* V$_3$B$_2$ (vanadium boride) [#127], pH: 7: a Pourbaix diagram (r2SCAN, with tabulated energies of ions and oxides) Gibbs free energy relative to the stable Pourbaix phases at 1.23 V and pH 7 6.49 eV atom⁻¹, dissolved plus gaseous atom fraction on an O- and H-free basis (pH = 7, E = 1.23 V) 100 %, PBR based on oxygen-containing solid products (pH 7, 1.23 V) 0.0